Simulation summary

DFT-r2SCAN run on KUSbO6 [Ima2] finished: m_e*[001] = 13 m_e
DFT-r2SCAN run on skutterudite Sn3Ir2Se3 [R-3] finished: in-plane (ab) electron effective mass = 0.39 m_e, m_e*[001] = 0.31 m_e
r2SCAN+rVV10 run on C8H4Br3N [P21/c] finished: electron effective mass along the b axis = 1.8 m_e
DFT-r2SCAN run on PmAg2PuO6 [R-3] finished: in-plane (ab) electron effective mass = 18 m_e, m_e*[001] = 33 m_e
DFT-r2SCAN run on chalcopyrite InGaP2 finished: in-plane (ab) electron effective mass = 0.11 m_e, m_e*[001] = 0.11 m_e; vs lab value: InGaP2 (alloy, F-43m): electron mass = 0.092 m_e (film, optically detected cyclotron resonance)
r2SCAN+U+rVV10 run on iron oxyfluoride [Pmmn] finished: electron effective mass m_e* along the a direction = 1.7 m_e
r2SCAN+rVV10 run on SmHoCl3 [C2/m] finished: electron effective mass along the b axis = 0.94 m_e, effective mass m_n* for electrons 5° away from the c axis = 1.5 m_e, electron mass in a direction 5° away from the perpendicular to the b–c plane = 11 m_e
DFT-r2SCAN run on RbK3(TeO3)2 [P321] finished: in-plane (ab) electron effective mass = 0.99 m_e, m_e*[001] = 1.8 m_e
DFT-r2SCAN run on CuGaF5 [Immm] finished: electron effective mass along the b axis = 7.6 m_e, m_e*[001] = 9.4 m_e, electron effective mass m_e* along the a direction = 15 m_e
r2SCAN+rVV10 run on Rb3LaU2Te6 [C2/m] finished: electron effective mass along the b axis = 0.47 m_e, electron effective mass in a direction tilted 2 degrees from the a axis = 0.51 m_e, electron m* at 2° relative to the a–b plane normal = 0.70 m_e
r2SCAN+rVV10 run on C15H20N2O3 [Cc] finished: m_e* (⊥ ab) = 3.6 m_e, electron effective mass m_e* along the a direction = 22 m_e
DFT-r2SCAN run on Na3Sc3HfO8 [R-3m] finished: in-plane (ab) electron effective mass = 1.0 m_e, m_e*[001] = 2.1 m_e
DFT-r2SCAN run on PmZn3P3 [P63/mmc] finished: in-plane (ab) electron effective mass = 0.38 m_e, m_e*[001] = 0.81 m_e
DFT-r2SCAN run on Li3TbDy2S6 [C2/m] finished: electron effective mass along the b axis = 0.44 m_e, electron effective mass m_e* along the a direction = 0.44 m_e, m_e* (⊥ ab) = 0.55 m_e
r2SCAN+rVV10 run on Hg4BeSe5 [I-4] finished: in-plane (ab) electron effective mass = 0.028 m_e, m_e*[001] = 0.032 m_e
r2SCAN+rVV10 run on KAg2Zn2Cl7 [R32] finished: in-plane (ab) electron effective mass = 0.44 m_e, m_e*[001] = 0.67 m_e
r2SCAN+rVV10 run on AgInTe2 [P-4m2] finished: in-plane (ab) electron effective mass = 0.056 m_e, m_e*[001] = 0.069 m_e
DFT-r2SCAN run on LaAg5S4 [C2/m] finished: effective mass m_n* for electrons 2° away from the c axis = 0.12 m_e, electron effective mass along the b axis = 0.19 m_e, electron mass in a direction 2° away from the perpendicular to the b–c plane = 0.21 m_e
DFT-r2SCAN run on ruthenium sesquisilicide [Pbcn] finished: m_e*[001] = 0.52 m_e, electron effective mass along the b axis = 2.4 m_e, electron effective mass m_e* along the a direction = 3.6 m_e; vs lab value: electron mass = 3.9 m_e (orthorhombic, derived from temperature dependence of transport, Hall mobility and Seebeck), electron mass = 3.9 m_e (orthorhombic, Hall mobility and Seebeck)
r2SCAN+rVV10 run on C6H10N4 [P21/c] finished: electron effective mass along the b axis = 0.90 m_e, m_e*[001] = 3.9 m_e
DFT-r2SCAN run on ThZr2F12 [C2/m] finished: electron effective mass in a direction tilted 17 degrees from the a axis = 3.4 m_e, electron effective mass along the b axis = 3.6 m_e, electron m* at 17° relative to the a–b plane normal = 4.1 m_e
DFT-r2SCAN run on TbCuSnS3 [P21/m] finished: electron effective mass in a direction tilted 7 degrees from the a axis = 0.39 m_e, electron m* at 7° relative to the a–b plane normal = 1.2 m_e, electron effective mass along the b axis = 2.0 m_e
DFT-r2SCAN run on ScF3 [R-3c] finished: in-plane (ab) electron effective mass = 1.9 m_e, m_e*[001] = 1.9 m_e
DFT-r2SCAN run on magnesium sulfite [R-3] finished: in-plane (ab) electron effective mass = 30 m_e, m_e*[001] = 2.9 m_e